* Ir8Sc4Lu3Ca (space group Pm-3m, #221): r2SCAN mean atomic volume 17.6 Å³/atom
* WCuCsO4 (space group F-43m, #216): r2SCAN+U mean atomic volume 23.1 Å³/atom
* ZnGeO3 (space group P1, #1): r2SCAN mean atomic volume 9.5 Å³/atom
* Th3N4 (space group I-43d): HSE06 mean atomic volume 15.7 Å³/atom [expt.: Th3N4 (R-3m): volume 16.94 Å³/atom (diffraction)]
* AlMo3Ge3Si2 (space group C2, #5): r2SCAN mean atomic volume 14.4 Å³/atom
* Sn3Ge (space group Pmc21): r2SCAN mean atomic volume 32.0 Å³/atom
* Pd2NiCu3O6 (space group Pmmm, #47): r2SCAN mean atomic volume 11.2 Å³/atom
* LiCdIn2 (space group P4/mmm): r2SCAN mean atomic volume 21.8 Å³/atom
* V2Be3O8 (space group R3, #146): r2SCAN mean atomic volume 10.7 Å³/atom
* CoB (space group F-43m): r2SCAN+rVV10 mean atomic volume 10.2 Å³/atom [expt.: CoB (Pnma): volume 7.86 Å³/atom (diffraction)]
* Rb4Bi4O11F (space group I4/mmm): r2SCAN+rVV10 mean atomic volume 15.3 Å³/atom
* MoLiO2 (space group P-1, #2): HSE06 mean atomic volume 9.1 Å³/atom
* Be3In2Te4 (space group I-4m2): r2SCAN mean atomic volume 25.8 Å³/atom
* AlS2 (space group R3m, #160): rev-vdW-DF2 mean atomic volume 18.1 Å³/atom
* NO2F (space group Cmc21, #36): r2SCAN+rVV10 mean atomic volume 12.9 Å³/atom
* OsFeO4 (space group I41md, #109): r2SCAN+U mean atomic volume 10.7 Å³/atom